Experimentally, CsTa3O6(SeO3)2 (P-3m1) has a = 5.515, c = 10.571 Å (293 K, diffraction). Calculations on CsTa3O6(SeO3)2 [#164] with optB86b-vdW yield an a-axis length of 5.576 Å and a length of lattice vector c of 10.438 Å.